According to MACE-MPA-0 (machine-learned potential), tetragonal YSbO4 [I41/amd, No. 141] (remark: without LO-TO splitting) has a maximum zone-center phonon frequency (no LO-TO splitting) of 768 cm^-1.
At the MACE-MPA-0 (machine-learned potential) level, Cd2SnPbP3Bi [P1] shows an enthalpy of formation of 0.05 eV per atom.
According to DFT (PBEsol), orthorhombic Ni4Au [Immm, No. 71] has a density of states N(E) averaged over approximately EF ± 0.2 eV of 1.665 states/eV per atom, a spin polarization around the Fermi energy of -77.01 % and a maximum site-projected spin moment of 0.613 Bohr magnetons.
According to hybrid DFT (HSE06), rhombohedral AgGdO2 [R-3m, No. 166] has a theoretical bandgap energy of 3.74 eV.
At the rVV10 level, monoclinic C10H8N2S2 [P21/c, No. 14] (under 2 GPa) shows a cell volume per atom of 9.5 Å3/atom. As measured, C10H8N2S2 (P21/c) at ambient pressure has a volume of 10.94 Å³/atom (153 K, diffraction).
At the MACE-MPA-0 (machine-learned potential) level, CdMg3Se2Te2 [R3m] (remark: without LO-TO splitting) shows a maximum zone-center phonon frequency (no LO-TO splitting) of 287 cm^-1.
At the hybrid DFT (HSE06) level, rhombohedral MnNiCa3O6 [R-3c, No. 167] (under biaxial strain of -3.6% in the (11-20) plane, other dimensions fixed) (remark: not the ground state) shows a maximum site-projected spin moment of 2.842 Bohr magnetons and a median optical transition energy of 9.867 eV. When unstrained MnNiCa3O6 (R-3c) is measured, the ordered moment is 2.2 μB (for Mn, neutron powder diffraction).
At the DFT (r2SCAN) level, layered CrLiO2 (uniaxial strain ∥ [0001]: -1.6%) (remark: not the ground state) shows a hole effective mass mh* harmonically averaged over directions of 3.416 m₀, a maximum site-projected spin moment of 2.871 Bohr magnetons, an elastic strain energy of 1.652 meV per atom and a σ (uniaxial, tension positive) of -3.378 GPa. When unstrained CrLiO2 (R-3m) is measured, the ordered moment is 2.68 μB (for Cr, give or take 0.13).
At the MS0 level, Nb3CrAl2B2 [P3m1] shows a density of states N(E) averaged over approximately EF ± 0.2 eV of 0.451 states/eV per atom.
At the AM05 level, BaSrZrTiO6 [P4mm] shows a cell volume per atom of 13.4 Å3/atom.
At the DFT (PBEsol) level, orthorhombic Ni14CoMn [Amm2, No. 38] (uniaxial strain ∥ [010]: -2.4%) shows a density of states N(E) averaged over approximately EF ± 0.4 eV of 1.453 states/eV per atom, a spin polarization around the Fermi energy of -48.85 %, a maximum site-projected spin moment of 2.874 Bohr magnetons, an elastic strain energy of 6.241 meV per atom and a σ (uniaxial, tension positive) of -8.291 GPa.
According to PET-OMAD-S (machine-learned potential), ZnTe [P63/mmc] (at 2 GPa) has a cell volume per atom of 26.5 Å3/atom. When ZnTe (F-43m) at ambient pressure is measured, the volume is 28.22 Å³/atom (diffraction).
At the DSH level, monoclinic Nb4SrBaO12 [P2/m, No. 10] (biaxially strained by +2.4% in the (100) plane) shows a theoretical bandgap energy of 4.74 eV. Measurements on unstrained Sr0.5Ba0.5Nb2O6 (tetragonal tungsten bronze, P4bm) find a band gap of 3.26 eV (ceramic, spectroscopic ellipsometry).
At the DFT (r2SCAN) level, orthorhombic Sc2Se3 [Fddd, No. 70] (uniaxial strain ∥ [001]: -1.5%) shows a cell volume per atom of 24.1 Å3/atom.
At the HSE12s level, monoclinic C8H6N2S6 [P21/c, No. 14] (under 2 GPa) shows a theoretical bandgap energy of 0.93 eV.
According to GLLB-SC, monoclinic ordered SiS0.5Se1.5 [C2/m, No. 12] (C2/m-type order, 50% pairs of dissimilar atoms) has a me* of 0.95 m₀.
According to MACE-MPA-0 (machine-learned potential), Mn2NiPdAl4 [Pmmm] (+3% biaxial strain in the (001) plane) has an elastic strain energy of 12.27 meV per atom and an average in-plane normal stress (+ tensile, − compressive) of 4.876 GPa.
According to WC, trigonal Ti2HfC2 [P3m1, No. 156] has a density of states N(E) averaged over approximately EF ± 0.2 eV of 0.387 states/eV per atom.
At the DFT (r2SCAN) level, TaNb5N6 [R3] shows an enthalpy of formation of -0.95 eV per atom.
According to DFT (PBEsol), orthorhombic Pd2B [Pnnm, No. 58] (biaxially strained by +1.5% in the (001) plane) has a cell volume per atom of 12.6 Å3/atom. As measured, unstrained Pd2B (Pnnm) has a volume of 12.47 Å³/atom (diffraction).
According to hybrid DFT (HSE06), orthorhombic Ca3SiO [Imma, No. 74] (uniaxial strain ∥ [100]: +2%) has a largest Si–ligand distance in the first coordination shell of 3.556 Å and a mean transverse normal strain of -0.327 %.
According to DFT (PBEsol), monoclinic Al5NiRu4 [C2/m, No. 12] has an enthalpy of formation of -0.68 eV per atom.
At the DFT (PBEsol) level, YbBr2 [Pnnm] (remark: 4f levels left out) shows a theoretical minimum direct band gap of 4.557 eV.
At the DFT (PBEsol) level, tetragonal Al2CuCoRh2Ti2 [P-4m2, No. 115] (remark: without LO-TO splitting) shows a maximum zone-center phonon frequency (no LO-TO splitting) of 357 cm^-1.